Simulation summary

With r2SCAN+rVV10, we obtain for Mg3Hg2Se5 in No. 119 a calculated least direct gap of 0.98 eV and a calculated band gap with spin-orbit coupling of 0.90 eV. Calculations on tetradymite-type Bi2Te2Se in R-3m with r2SCAN+rVV10 yield a calculated least direct gap of 0.54 eV and a calculated band gap with spin-orbit coupling of 0.23 eV. In the lab, it shows a band gap of 0.3 eV. With r2SCAN, we obtain for Y6MoO12 in No. 148 a calculated least direct gap of 2.69 eV. With r2SCAN, we obtain for Sr3Ta2O8 in No. 15 a calculated least direct gap of 4.46 eV and a calculated band gap with spin-orbit coupling of 4.44 eV. Calculations on LaHP2O7·3H2O in No. 41 with r2SCAN+rVV10 yield a calculated least direct gap of 5.78 eV. With r2SCAN, we obtain for Ba2La2Co4O11 in No. 47 a calculated least direct gap of 0.44 eV. With r2SCAN+U+rVV10, we obtain for MnSnI4 in C2/m a calculated least direct gap of 2.28 eV and a calculated band gap with spin-orbit coupling of 2.14 eV. Calculations on LuV2O6 in No. 2 with r2SCAN+U yield a calculated least direct gap of 1.27 eV. With r2SCAN, we obtain for InGaN2 in No. 26 a calculated least direct gap of 0.85 eV. Measurements on In0.5Ga0.5N (alloy, wurtzite, P63mc) find a band gap of 1.75 eV (film, 295 K, optical absorption). Calculations on wurtsalt ZnZrN2 in No. 156 with r2SCAN yield a calculated least direct gap of 3.10 eV. Calculations on Cu2TiS3 in No. 11 with r2SCAN+rVV10 yield a calculated least direct gap of 0.52 eV. With r2SCAN, we obtain for Hg2(AsO4)F in C2/c a calculated least direct gap of 1.47 eV and a calculated band gap with spin-orbit coupling of 1.08 eV.